Compound  Space group  System  Method  Volume [Å^3/atom]  observed
C₁₂H₁₂O₄  C2/m  4.5 GPa  HSE06+D3(BJ)  7  C12H12O4 (C2/m) at ambient pressure: volume = 9.20 Å³/atom (293 K, diffraction)
β-arsenic telluride  R3̄m  +2.4% [0001] uniaxial strain  HSE06+D3  28  unstrained As2Te3 (C2/m): volume = 28.47 Å³/atom (diffraction)